Simulation summary

crystal & space group & system & theory & remark & result & lab value \\
\hline
Cs5AgCl4 & P4/mmm & - & r²SCAN & without LO-TO splitting & highest phonon wavenumber at q = 0 (without LO–TO splitting) 151 cm^-1 & - \\
Li4PdPt & P6/mmm & - & GGA-PBE & - & E_form -0.46 eV/atom & - \\
NaSnTe & P-3m1 & - & vdW-DF3-opt2 & - & density ρ 3.98 g/cc; formation energy ΔEcp relative to the most competing phases 145 meV per atom; DOS at the Fermi level 0.12 per eV per atom & - \\
Na5Li4NS3 & P-43m & gap: G0W0 & the Bethe-Salpeter equation (on r2SCAN's bands) & - & lowest singlet exciton binding energy from the Bethe–Salpeter equation 0.336 eV; energy difference ΔE between the lowest bright exciton and the lowest singlet state 0.000 meV; energy of the first non-dark singlet exciton relative to the lowest singlet 0.000 meV; total oscillator strength f_tot of the first bright exciton 1.38 per nm³; oscillator strength f of the lowest-energy bright exciton, maximized over light polarization 1.4 per nm³; E(S1) − E(T1) 118.0 meV & - \\
NaAgO2 & Pnma & - & r2SCAN+rVV10 & - & theoretical minimum direct band gap 0.92 eV & - \\
InTa(PO4)2 & C2/c & - & r²SCAN & - & E_form -2.44 eV/atom & - \\
Hg(NH2)F & Pmma & - & HSE06+D3 & - & theoretical minimum direct band gap 4.91 eV; density ρ 7.11 g/cc; formation energy ΔEcp relative to the most competing phases 195 meV per atom & - \\
MnFeAs & F-43m & - & GGA-PBE & - & density ρ 7.38 g/cc; formation energy ΔEcp relative to the most competing phases 75 meV per atom; energy of cohesion 4.03 eV/atom; DOS at the Fermi level 1.10 per eV per atom & - \\
KInMo2O8 & P-3m1 & - & r²SCAN & - & magnetic moment per atom 0.00 Bohr magnetons per atom & - \\
RbAg2VS4 & I-42m & - & r2SCAN+rVV10 & - & magnetic moment per atom 0.00 Bohr magnetons per atom & - \\
AgTaO3 (silver tantalate) & P-1 & - & HSE & - & theoretical minimum direct band gap 3.36 eV & - \\
Ca2Tl5N & P-3m1 & - & PET-MAD, harmonic, on a structure that the potential relaxed and DFT didn't & - & lowest Γ-point optical phonon frequency from a machine-learned potential (negative if imaginary) -3 cm^-1; highest Γ-point phonon frequency without LO-TO splitting (machine-learning potential) 423 cm^-1; lowest vibrational wavenumber among modes that double the unit cell (machine-learned force field, negative when imaginary) -9 cm^-1; most negative phonon frequency (MLIP, 0 if no imaginary modes) -9 cm^-1; MLIP maximum phonon frequency 476 cm^-1 & - \\
Lu2NiSn6 & Cmmm & - & r²SCAN & - & spectrally averaged (700–1350 nm) volume-normalised absorption of a small nanosphere in water 4.0 μm² per μm³; spectrally averaged (400–700 nm) volume-normalised absorption of a small nanosphere in water 12.6 μm² per μm³ & - \\
orthorhombic calcium zirconium trioxide & - & - & r²SCAN & - & density ρ 4.62 g/cc; formation energy ΔEcp relative to the most competing phases -20 meV per atom; energy of cohesion 6.85 eV/atom & density 4.621 g/cm³ (perovskite type, X-ray cell volume) \\
Li5AuO4 & C2/m & - & r²SCAN & - & E_form -1.66 eV/atom & - \\
Ti3H4Se8 & P-1 & - & r2SCAN+D4 & - & density ρ 3.93 g/cc; formation energy ΔEcp relative to the most competing phases 36 meV per atom; DOS at the Fermi level 0.09 per eV per atom & - \\
LaAlSi2 & P-3m1 & - & GGA-PBEsol & - & magnetic moment per atom 0.00 Bohr magnetons per atom & - \\
MgGa2Te4 & I-4 & temperature: 300, carriers: electrons, doping: 19 & strained cells' stresses (r2SCAN+rVV10) & - & AMSET input longitudinal modulus 55 GPa & - \\
K4HfO4 & C2/c & - & r²SCAN & - & mean atomic volume 19.6 Å^3/atom & - \\
Na5LuW4O16 & C2/m & - & r²SCAN & - & mean atomic volume 14.6 Å^3/atom & Na5LuW4O16 (I41/a): volume 14.07 Å³/atom (diffraction) \\
RbKSn4 & Imm2 & - & r²SCAN & - & mean atomic volume 34.0 Å^3/atom & - \\
Zr3Mo2TeS9 & P312 & - & r2SCAN+rVV10 & - & mean atomic volume 22.3 Å^3/atom & - \\
tetragonal leucite (KAlSi2O6) & - & - & r2SCAN+rVV10 & - & density ρ 2.52 g/cc; formation energy ΔEcp relative to the most competing phases 10 meV per atom; energy of cohesion 6.20 eV/atom & density 2.47 g/cm³ (low leucite, tetragonal, 293 K), cohesive energy 5.7718 eV per atom (leucite, 298 K, thermochemical) \\
AgAs6PSe2 & R-3m & - & a learned potential, on a structure that the potential relaxed and DFT didn't & - & mean atomic volume of the structure optimised with a machine-learned potential and not with DFT 19.35 Å^3/atom; energy of formation ΔEf from a machine-learned interatomic potential at the geometry optimized with that potential rather than DFT 0.088 eV/atom; machine-learned force field energy above the hull of competing phases (MLFF-optimised geometry, not optimised by DFT) 149 meV per atom & - \\